| Compound | Symmetry | Case | Theory | Result | experiment |
|---|---|---|---|---|---|
| Na2SnI4 | P-1, no. 2 | gap: HSE06, wavelength: 589, thickness: 500 | r2SCAN | computed Kane energy EP of the lowest direct interband transition 2.99 eV | - |
| bulk Janus 3R-molybdenum sulfoselenide | - | - | HSE06 | computed minimum vertical gap between the valence and conduction bands 2.02 eV | - |
| LiPdIn2 | Fm-3m, no. 225 | - | r2SCAN | r2SCAN plasma frequency 7.03 eV; 300 K resistivity of 8-nm-wide square nanowires calculated with the r²SCAN functional 20.8 uOhm cm; phonon-limited resistivity at 77 K from the Ziman formula (r2SCAN) 1.96 uOhm cm; temperature coefficient of the phonon-limited resistivity at 300 K 0.349 % per K; Drude relaxation time at 300 K (r2SCAN) 10.3 fs; ratio of the largest to the smallest principal resistivity calculated with r2SCAN 1 | - |
| Al2BC | R-3m, no. 166 | - | r2SCAN | ΔHf 0.19 eV per atom | - |
| B2 ZrRu | - | - | linear response in r2SCAN | electron-phonon coupling constant λ 0.16 | - |
| Ti2NbAu | P4_2/mmc, no. 131 | wavelength: 633, thickness: 10 | r2SCAN | C* 6; planar-surface αs 33 %; daylight transmittance at a film thickness of 10 nm 19 %; width of the photon-energy interval showing hyperbolic behaviour 0.00 eV; reflectivity difference ΔR between polarisations at λ = 633 nm 1 points; volume-normalized absorption cross-section of a small spherical particle in water, averaged over λ = 400–700 nm 14.6 μm² per μm³ | - |
| Gd2SbO4Br | P4/mmm, no. 123 | - | r2SCAN+rVV10 | computed bandgap energy 0.80 eV | - |
| PdAsS | Pnma | - | r2SCAN | ΔHf -0.14 eV per atom | - |
| NbZn2 | Fd-3m, no. 227 | - | r2SCAN | volume 14.8 A^3/atom | NbZn2 (P63/mmc): volume 15.02 Å³/atom (diffraction) |
| SrCaSi | Pnma, no. 62 | gap: HSE06, wavelength: 589, thickness: 500 | r2SCAN | computed Kane energy EP of the lowest direct interband transition 2.05 eV | - |
| BaGaSnH | P3m1, no. 156 | - | r2SCAN+rVV10 | density ρ 5.70 g/cm3; formation energy ΔEcp relative to the most competing phases -15 meV per atom; E_coh 3.40 eV per atom | - |
| K2NaLi2Bi4 | I4/mmm, no. 139 | - | r2SCAN+rVV10 | density ρ 6.31 g/cm3; E_coh 2.28 eV per atom; electronic density of states at the Fermi level N(EF) 0.262 per eV per atom | - |
| HfSnN2 | R3m | - | r2SCAN | ΔHf -0.78 eV per atom | - |
| AgBiHgI6 | R3, no. 146 | - | DD-r2SCANH with spin-orbit coupling | computed bandgap energy 2.07 eV | - |
| Ca3MgSi2 | P2_1/m, no. 11 | - | HSE06 | computed bandgap energy 0.28 eV | - |
| lithium fluoride | P6_3/mmc, no. 194 | - | r2SCAN | density ρ 2.70 g/cm3; E_coh 4.35 eV per atom | LiF (Fm-3m): cohesive energy 4.4 eV per atom (enthalpy of atomization); LiF (rock-salt, Fm-3m): density 2.6 g/cm³ |
| IrI2F2 | Cmmm, no. 65 | - | r2SCAN | transparency bandwidth above the lowest plasmon energy 0.28 eV; width of the photon-energy interval showing hyperbolic behaviour 0.92 eV; C* 9; CIELAB lightness 66; a* value -7; colour coordinate b* 4 | - |
| MgTiTeO6 | P312, no. 149 | - | r2SCAN | magnetic moment 0.00 μB/atom | - |
| LaGaSi | P-6m2 | - | r2SCAN | ΔHf -0.80 eV per atom | - |
| Na2InPb | P4/mmm, no. 123 | - | r2SCAN+rVV10, for the best-conducting or the mean polarisation | lowest plasmon energy for the most conductive or the average polarisation 10.64 eV | - |
| LuGeTe4 | Cmcm, no. 63 | - | r2SCAN+D4 | magnetic moment 0.00 μB/atom | - |
| full-Heusler YPd2Bi | - | - | r2SCAN | density ρ 10.36 g/cm3; formation energy ΔEcp relative to the most competing phases 107 meV per atom; E_coh 4.41 eV per atom; electronic density of states at the Fermi level N(EF) 0.27 per eV per atom | - |
| Pt3In2S2 | R-3m | - | r2SCAN | volume 19.4 A^3/atom | - |
| Zn7Au2S8 | F-43m, no. 216 | - | r2SCAN | magnetic moment 0.00 μB/atom | - |